Calculated properties

Q: What does revPBE+D3 give for C15 LuRh$_{2}$ (Fd$\bar{3}$m, No. 227)?
A: The a is 7.368 Å.
Experiment gives LuRh2 (Fd-3m) a = 7.422 Å (diffraction).